Calculated properties

Task: estimate the DFT-HSE06 result for VPd5 (space group Cmmm) (remark: without LO-TO splitting).
Answer: highest Γ-point phonon frequency 218 cm⁻¹

Task: estimate the MS0 result for CaSn2Se3 (space group P-3m1).
Answer: orientationally averaged effective hole mass (harmonic average) 0.167 m₀

Task: estimate the DFT-PBEsol result for CdNiC₂O₆ (space group R3̄).
Answer: lowest zone-centre optic mode frequency (negative when imaginary) 138.6 cm⁻¹

Task: estimate the MVS result for SrAgIn (space group Imm2) (-2.25% biaxial strain in the (001) plane, other dimensions held).
Answer: calculated electronic band gap 0.00 eV

Q: What does DFT-r2SCAN give for KBe₂BO₃F₂ (space group R32) (biaxial ε∥ = -0.75%, (101̄0) plane)?
A: The E_strain is 0.563 meV per atom and the average of the two in-plane principal stresses (tension taken as positive) is -1.045 GPa.

Task: estimate the DFT-HSE06 result for Cd3HgTl4Cl4 (space group I-42m) (+2.4% biaxial strain in the (001) plane, other dimensions held) (remark: doubtful).
Answer: density of states within about 0.4 eV of the Fermi energy 0.084 states/eV per atom

Q: What does TPSS give for BaCaBiBr (space group R3̄m)?
A: The electron band mass is 0.65 m₀.

Q: What does DFT-PBEsol give for ZrNiCuIn (space group F4̄3m)?
A: The density of states within about 0.2 eV of the Fermi energy is 0.434 states/eV per atom, the average electron speed at the Fermi level is 3.924 10⁵ m/s, the isotropic shear modulus μ (Hill approximation) is 57.87 GPa, the aggregate Young's modulus Y (VRH) is 153.3 GPa, the C11 is 192.9 GPa and the C12 is 122.3 GPa.

Task: estimate the SevenNet-l3i5 (machine-learned potential) result for MgHgO₂ (space group C2/c).
Answer: enthalpy of formation -1.42 eV atom⁻¹

Experimentally, unstrained C (diamond, Fd-3m) has a smallest direct gap of 7.3 eV (298 K).
Q: What does DFT-HSE06 give for diamond (C) (biaxial ε∥ = -1.2%, (110) plane)?
A: The calculated direct band gap is 6.821 eV.

Task: estimate the mBEEF result for Sc₃Au₂Pt (space group P4/mmm).
Answer: density of states within about 0.2 eV of the Fermi energy 0.549 states/eV per atom

Q: What does WC give for CuGePS (space group R3m)?
A: The calculated electronic band gap is 0.00 eV.

Task: estimate the r2SCAN+D3(BJ) result for Co₃RhO₈ (space group R3̄m) (remark: doubtful).
Answer: cell volume per atom 10.2 Å³/atom

Task: estimate the DFT-HSE06 result for CsRbLiRhBr₆ (space group P3m1) (biaxial ε∥ = +3%, (112̄0) plane).
Answer: calculated direct band gap 2.939 eV

Q: What does r2SCAN+rVV10 give for Sr₂RuGa (space group R3m) (biaxial ε∥ = +0.75%, (0001) plane)?
A: The density of states within about 0.2 eV of the Fermi energy is 0.795 states/eV per atom, the average electron speed at the Fermi level is 3.853 10⁵ m/s, the E_strain is 1.292 meV per atom and the average of the two in-plane principal stresses (tension taken as positive) is 0.833 GPa.

Q: What does DFT-r2SCAN give for ZrCuGe (space group P6₃/mmc)?
A: The cell volume per atom is 16.3 Å³/atom.

Q: What does DFT-r2SCAN give for Sc₂Zr₂O₇ (space group Fd3̄m)?
A: The electron band mass is 0.71 m₀.

Measurements on unstrained CuInS2 (I-42d) find a band gap of 1.53 eV (bulk).
Q: What does DFT-HSE06 give for CuAu-type CuInS₂ ((001) biaxial strain, ε∥ = +1%, ε⊥ = 0)?
A: The calculated direct band gap is 1.141 eV, the E_strain is 2.019 meV per atom and the average of the two in-plane principal stresses (tension taken as positive) is 1.470 GPa.

Q: What does DFT-PBEsol give for BaCdSnO₄ (space group Pmc2₁)?
A: The cell volume per atom is 15.2 Å³/atom.

Q: What does SCAN give for MoAl₅ (space group Amm2)?
A: The density of states within about 0.2 eV of the Fermi energy is 0.430 states/eV per atom.

Task: estimate the DFT-r2SCAN result for TaMnIrNi (space group Pmmm) (keeping the VMnIrNi lattice).
Answer: calculated electronic band gap 0.00 eV

Q: What does DFT-r2SCAN give for Sr₂LaNi (space group P4mm)?
A: The cell volume per atom is 35.5 Å³/atom.

Q: What does HISS give for Ca4NAsTe (space group Cmcm)?
A: The calculated direct band gap is 2.225 eV.

Task: estimate the vdW-DF-cx result for SrCaNI (space group P-3m1).
Answer: C33 98.58 GPa, C44 31.08 GPa, Voigt-Reuss-Hill Poisson ratio ν_VRH 0.236, longitudinal wave velocity of the polycrystalline aggregate 4.622 km s⁻¹, aggregate shear-wave velocity VS 2.715 km s⁻¹ and Debye temperature ΘD from the average sound velocity 309.8 K

Task: estimate the DFT-PBEsol result for AlSb₃Nb₄O₁₆ (space group P1) (remark: doubtful: the cell isn't fully relaxed).
Answer: electron band mass 1.65 m₀

Q: What does r2SCAN+D3(BJ) give for Mo₂SeTe₃ (space group Pm) (+3% axial strain along [100] at fixed cross-section)?
A: The density of states within about 0.2 eV of the Fermi energy is 0.305 states/eV per atom, the E_strain is 10.51 meV per atom and the uniaxial stress σ (positive in tension) is 4.257 GPa.

Q: What does MACE-MPA-0 (machine-learned potential) give for Nb₂Se₅ (space group C2/m) (remark: doubtful: it relaxed to a cell whose proportions differ from the given one's by over 8%)?
A: The isotropic shear modulus μ (Hill approximation) is 9.07 GPa, the aggregate Young's modulus Y (VRH) is 23.65 GPa, the Voigt-Reuss-Hill Poisson ratio ν_VRH is 0.303, the longitudinal wave velocity of the polycrystalline aggregate is 2.870 km s⁻¹, the aggregate shear-wave velocity VS is 1.525 km s⁻¹ and the Debye temperature ΘD from the average sound velocity is 154.6 K.

Q: What does rVV10+SOC give for VSn₂S₂Se₄ (space group P3m1) (keeping the TaSn₂S₂Se₄ lattice)?
A: The net spin moment is 0.12 μ_B/atom.

In experiments on Cu2HgI4 (I-42m), the band gap is 1.96 eV (film, optical measurement).
Task: estimate the DFT-HSE06 result for β-Cu₂HgI₄ (+3% uniaxial deformation along [001]).
Answer: calculated electronic band gap 1.88 eV

Q: What does DFT-HSE06 give for Co₂NiIn₃ (space group C2/m)?
A: The cell volume per atom is 15.4 Å³/atom.

As measured, VPt3 (phase not stated) has an ordered moment of 1 μB (for V, 1.7 K, atomically ordered).
Task: estimate the DFT-r2SCAN result for VPt₃ (space group Fmmm).
Answer: density of states within about 0.4 eV of the Fermi energy 0.851 states/eV per atom, spin polarization near the Fermi level 36.50 % and largest local magnetic moment (spin contribution) 1.332 Bohr magnetons

Q: What does DFT-HSE06 give for Cd2HfO4 (space group C2/m) (+2.25% biaxial strain in the (001) plane, other dimensions held) (remark: without LO-TO splitting)?
A: The highest Γ-point phonon frequency is 674 cm⁻¹.